HSE06 predicts that monoclinic MgSb₄Se₇ (No. 12) has a calculated band gap of 0.73 eV. HSE06 predicts that orthorhombic TiHfO₄ (No. 18) has a calculated band gap of 4.37 eV. Experimentally, TiHfO4 (orthorhombic, Pbcn) has an optical gap of 3.42 eV (nanostructure, nanocrystalline sputtered film, allowed indirect transition, optical transmission). PBEsol gives orthorhombic ThGe₂ (No. 65) a calculated band gap of 0.00 eV. HSE06+D3 gives triclinic GaIn₁₅Sc₁₆S₄₈ (No. 1) a calculated band gap of 2.60 eV. r2SCAN+rVV10 gives Al₂MgO₄ spinel (No. 227) a calculated band gap of 6.21 eV. HSE06 predicts that rhombohedral Hf₃Li₄S₈ (No. 166) has a calculated band gap of 1.58 eV. r2SCANh gives Y16CuZn7S32 (P-43m) a calculated band gap of 0.53 eV. HSE06 predicts that wulfenite (MoPbO₄) has a calculated band gap of 3.75 eV. HSE06 gives triclinic NiLu₈Ge₃O₂₀ (No. 1) a calculated band gap of 1.78 eV. HSE06 gives triclinic PtZn₃Cd₈Te₁₂ (No. 1) a calculated band gap of 0.69 eV. HSE06 predicts that SrSc2S4 (Pnma) has a calculated band gap of 2.33 eV. DD-r2SCANH with spin-orbit coupling gives cubic Hg₃MgS₄ (No. 215) a calculated band gap of 1.53 eV. HSE06 predicts that elpasolite LaLiCs₂Cl₆ has a calculated band gap of 6.32 eV. HSE06 predicts that monoclinic Ge₃As₂P (No. 12) has a calculated band gap of 0.85 eV. r2SCANh gives monoclinic SnAl₁₈In₁₇P₃₆ (No. 6) a calculated band gap of 0.00 eV. HSE06 gives monoclinic Ba₃SeO₆ (No. 12) a calculated band gap of 4.55 eV. DD-RSH-CAM predicts that pyrochlore Sc2Si2O7 (Fd-3m) has a calculated band gap of 7.25 eV. r2SCAN predicts that tetragonal Zn₃Ru (No. 139) has a calculated band gap of 0.00 eV. DD-RSH-CAM with spin-orbit coupling predicts that orthorhombic CuLaSrS₃ (No. 62) has a calculated band gap of 2.38 eV. As measured, CuLaSrS3 (alloy, Pnma) has a band gap of 1.86 eV (diffuse reflectance). HSE06 gives tetragonal Ga₂BiS₄ (No. 126) a calculated band gap of 3.30 eV. DD-r2SCANH with spin-orbit coupling gives monoclinic GaInBr₄ (No. 13) a calculated band gap of 4.54 eV. HSE06 gives cubic MgS (No. 216) a calculated band gap of 4.59 eV. HSE06 gives tetragonal Sn₈Be₁₆RuGe₇As₃₂ (No. 81) a calculated band gap of 1.12 eV. HSE06+D3 gives trigonal In₈HgMg₇Se₁₆S₄ (No. 156) a calculated band gap of 1.53 eV. HSE06 gives tetragonal Ag₃SbS₄ (No. 121) a calculated band gap of 1.16 eV. r2SCAN gives orthorhombic Ag₉Mg₃La₂ (No. 21) a calculated band gap of 0.00 eV. r2SCAN+rVV10 gives monoclinic C₆O₃N₆ (No. 14) a calculated band gap of 3.67 eV. HSE06 gives Zn4Fe4Rh3RuO16 (C2/m) a calculated band gap of 1.37 eV. HSE06 gives clinopyroxene ScNaGe₂O₆ a calculated band gap of 5.57 eV. TASK predicts that triclinic ZnCu₂SiTeS₃ (No. 1) has a calculated band gap of 2.12 eV. DD-r2SCANH with spin-orbit coupling predicts that rhombohedral In₄ZnP₄S (No. 160) has a calculated band gap of 1.51 eV. HSE06 predicts that triclinic WSi₈As₇S₈ (No. 1) has a calculated band gap of 1.50 eV.